[HSE06] ordered CdS0.5Se0.5 (space group R3m), (11-20) facet, 8.6 Å film: ionization potential = 6.5 eV
[SCAN] Ga3P2As (space group Imm2), (010) surface, 11.8 Å film: electron affinity = 4.2 eV
[r2SCAN] Ta2W4C3N3 (space group Cm): volume = 11 Å³ per atom
[LDA] TaWSe4 (space group C2/m), nanosheet, 1 layer: work function = 5.6 eV
[PBEsol] Li2AgPb (space group F-43m): lattice constant a = 6.628 Å, density = 7.503 g/cm³, mean distance to the nearest neighbour = 2.870 Å, shortest distance between two atoms = 2.870 Å [measured: a = 6.678 Å (Li2EX series)]
[PBEsol] Zr2FeCo3 (space group R-3m), Na substituting for Zr, 25% Na: density of states within about 0.4 eV of the Fermi level = 1.105 states/eV per atom, spin polarisation near the Fermi level = -33.53 %, net spin moment of the cell = 8.269 μB, largest spin moment on one atom = 2.206 μB
[HSEsol] ordered TiGe0.5Si0.5O4 (space group C2): theoretical widest gap near the Fermi level = 5.832 eV, theoretical gap between filled and empty levels = 5.832 eV
[PET-OMat-S+D3(BJ) (machine-learned potential)] ZnPTe3 (space group C2/m), nanosheet, 2 layers: cleavage energy = 0.3 J/m²
[PBEsol] ordered Hg0.2Mg0.8S (space group Cm), substitutional Br impurity at the S site (site 2 of 5), 1 in 15 (remark: doubtful: the moment doesn't fit the electron count, so bands are partly filled on this k-mesh): net spin moment of the cell = 0.556 μB, largest spin moment on one atom = 0.053 μB
[PBE] D03 triiron silicide: net moment = 1.2 μB per atom [measured: saturation moment per atom 1.21 μB (D0_3 (AlFe3 type), 6.5 K)]
[PBE] rock-salt PbSe (space group Fm-3m), (110) surface, 8.8 Å film: ionization potential = 4.7 eV
[HSE06@PBE] Sn2ZrPtS4Se4, nanosheet: electron affinity = 5.2 eV